First-principles data

With LDA, we obtain for WC-type TaC a volume of 11 Å³/atom. When TaC (Fm-3m) is measured, the volume is 11.04 Å³/atom (diffraction).
Calculations on IrNi2Cu2Al5 in P4mm with GGA-PBEsol yield an energy of formation of -0.5 eV/atom.
Calculations on Rb2LiAuH6 in I4/mmm, no. 139 (+1% [100] uniaxial strain) with HSE06 (remark: doubtful) yield a hole mass (harmonic mean over directions) of 0.863 m_e.
With rev-vdW-DF2, we obtain for CuSiO3 in Pmma, no. 51 ((001) plane strained biaxially by -2.4%, remaining dimensions unchanged) (remark: not the ground state; doubtful: the gap is so narrow that the bands may be inverted) a mean electron mass of 1.97 m_e.
Calculations on MgGeS2 in P4/mmm, no. 123 with GAM yield a shear modulus (Hill average) of 41.63 GPa, a Young's modulus (Hill average) of 100.7 GPa, an elastic constant C11 of 116.0 GPa, an elastic constant C12 of 29.55 GPa and an elastic constant C13 of 27.98 GPa.
Calculations on Pu2O2Se in P-3m1, no. 164 with LDA yield a largest spin moment on one atom of 4.572 μB.
Calculations on Cu4Al2InBS8 in C2, no. 5 ((001) in-plane biaxial strain of +1%) with GGA-PBEsol yield a hole mass (harmonic mean over directions) of 0.747 m_e, an energy relative to the unstrained cell of 1.615 meV/atom and a mean in-plane stress, positive in tension of 1.578 GPa.
With GW (G0W0@r2SCAN), we obtain for Mg5PbSSe5 in R3, no. 146 a calculated smallest direct gap of 3.506 eV.